## Ag3Sb [Pmmn]
HSE12 results
volume: 19.6 Å³ per atom
measured: volume 19.03 Å³/atom (diffraction)

## SiO2 [C2]
r²SCAN results
volume: 17.0 Å³ per atom
measured: SiO2 (P3121): volume 12.56 Å³/atom (diffraction)